Simulation summary

Formula  Space group  System  Theory  Remark  Result  experiment
orthorhombic Cu3PS4  Pmn21, #31  -  vdW-DF-cx  -  lattice parameter a 7.195 Å; b 6.272 Å; c-axis lattice parameter 6.031 Å  a = 7.289, b = 6.334, c = 6.083 Å (single crystal, 296 K, single-crystal XRD, on the paper's own axes)
PbFCl-type BiOBr  -  at the r2SCAN+rVV10 geometry  G0W0@r2SCAN  -  theoretical bandgap energy 3.56 eV  band gap = 2.83 eV (powder, diffuse reflectance)
D03 Fe3Ga  -  -  AM05  -  enthalpy of formation -0.10 eV per atom  -
AuTeI  P21/c  -  RPBE  it relaxed far from the starting structure  enthalpy of formation -0.17 eV per atom  -
monoclinic ZnWO4  -  -  optB86b-vdW  without LO-TO splitting  highest optical phonon frequency at Γ 876 cm^-1  highest zone-centre phonon = 908 cm⁻¹ (wolframite, monoclinic, powder, 300 K, Raman scattering)
cubic ThO2  Fm-3m, #225  -  HSEsol  -  theoretical smallest direct gap 6.15 eV  band gap = 5.5 eV (approximate)
double perovskite Ba2MgWO6  -  -  DFT (PBE)  -  static ε_r 24.7  static permittivity = 19 (complex perovskite, at microwave frequency)
strontiofluorite (SrF2)  -  -  optB86b-vdW  without LO-TO splitting  highest optical phonon frequency at Γ 286 cm^-1  highest zone-centre phonon = 383 cm⁻¹ (fluorite, 300 K)